Computed values

Crystal & Symmetry & Case & Functional & Mean atomic volume [Å3/atom] & expt. \\
\hline
Ag3Ni4ScO12 & Im-3 & - & r²SCAN & 9.7 & - \\
Si2BP & I-42d & - & r²SCAN & 15.2 & - \\
TiHg & P4/mmm, No. 123 & - & r²SCAN & 18.6 & volume = 18.29 Å³/atom (diffraction) \\
Sc2Fe3Si & P6_3/mmc, No. 194 & - & r²SCAN & 14.5 & - \\
Ba4In6O13 & Iba2, No. 45 & - & HSE06 & 15.7 & volume = 15.51 Å³/atom (diffraction) \\
Sr2AuN & Cmcm, No. 63 & - & r²SCAN & 23.5 & volume = 23.61 Å³/atom (diffraction) \\
xenotime yttrium orthophosphate & - & - & r²SCAN & 12.0 & volume = 11.90 Å³/atom (diffraction) \\
Mn2Fe3Ga3 & C2/m & - & r²SCAN & 13.1 & - \\
wolframite-type magnesium molybdate & - & - & r²SCAN & 10.9 & MgMoO4 (C2/m): volume = 13.23 Å³/atom (293 K, diffraction) \\
SrScGe & I4/mmm, No. 139 & spin polarization neglected & r²SCAN & 27.4 & - \\
magnesium orthosilicate (Mg2SiO4) & Cmc2_1, No. 36 & - & r²SCAN & 8.7 & Mg2SiO4 (Pnma): volume = 10.37 Å³/atom (295 K, diffraction) \\
Gd3CuO6 & P-1 & - & r²SCAN & 13.4 & - \\
Ba2Mg(BO3)2 & R-3m & - & r²SCAN & 12.4 & volume = 12.38 Å³/atom (diffraction) \\
MgHgF4 & C2/c, No. 15 & - & r2SCAN+rVV10 & 12.6 & - \\
SrPdSb & Pnma & - & GGA-PBEsol & 24.0 & - \\
SrCaFe4O7 & Cc, No. 9 & - & r2SCAN+U & 13.6 & - \\